1. 2H-tungsten(IV) selenide: rev-vdW-DF2 formation energy -0.55 eV per atom [experiment: formation enthalpy = -190 kJ/mol (at 298 K)]
2. trigonal C₂Ge₂Si₃Sn [P3m1]: revPBE+D3(BJ) formation energy 0.43 eV per atom
3. orthorhombic BiNbO₆Pb₂ [Pmm2]: PBE formation energy -1.55 eV per atom
4. rhombohedral SSb₂SeTe [R3m]: PBE+D3 m_e* 0.25 m0
5. hexagonal CN₄Ta₂W₃ [P6̄m2], (112̄0) biaxial strain, ε = -2%: r²SCAN strain perpendicular to the (112̄0) plane 1.432 %
6. B1 muriate of potash, (001) biaxial strain, ε = -1.2%: MACE-MPA-0 (machine-learned potential) average volume per atom 32.1 Å^3/atom [experiment: unstrained KCl (Fm-3m): volume = 31.15 Å³/atom (diffraction)]
7. CuPt-ordered GaInP₂: PBEsol (remark: without LO-TO splitting) maximum zone-center phonon frequency (no LO-TO splitting) 352 1/cm [experiment: GaInP2 (alloy, F-43m): highest zone-centre phonon = 372 cm⁻¹ (infrared transmission)]
8. cubic CaCrO₃ [Pm3̄m], external pressure of 2.5 GPa: PBEsol (remark: doubtful) net magnetization 0.39 Bohr magnetons per atom
9. cubic metallic silver [Fm3̄m], external pressure of 4.5 GPa: SCC-DFTB (tight binding) DOS near E_F (about ±0.2 eV) 0.326 states/eV per atom, average electron speed at the Fermi level 11.90 10⁵ m/s
10. thortveitite-type indium digermanate, +3.6% shear deformation between [100] and [010]: PBEsol mean nearest-neighbor separation 1.820 Å, min. O–1NN distance 1.733 Å, longest O bond length in the first coordination shell 1.768 Å
11. tetragonal MnPtSb [P4/nmm]: PBEsol average volume per atom 19.7 Å^3/atom [experiment: MnPtSb (F-43m): volume = 19.96 Å³/atom (diffraction)]
12. zinc blende mercury(II) selenide [F4̄3m], (001) biaxial strain, ε = +1.5%: PET-OMAD-S (machine-learned potential) average volume per atom 29.0 Å^3/atom [experiment: unstrained HgSe (F-43m): volume = 27.98 Å³/atom (diffraction)]
13. Bi2Te3-type indium sesquitelluride: PBE+D3(BJ) elastic stiffness c33 55.80 GPa, elastic stiffness c44 13.48 GPa, ν_VRH 0.325
14. trigonal CFe₂NTi₄ [P3̄m1]: SevenNet-0 (machine-learned potential) elastic stiffness c44 65.39 GPa
15. rhombohedral silver bismuth diselenide [R3̄m], +1.5% axial strain in the [0001] direction: HSE06@PBE calculated minimum direct energy gap 1.347 eV
16. orthorhombic AlAsIn₂Sb₂ [Imm2], (001) biaxial strain, ε = -4.5%: PBE softest optical mode frequency at q = 0 (negative if unstable) 32.74 1/cm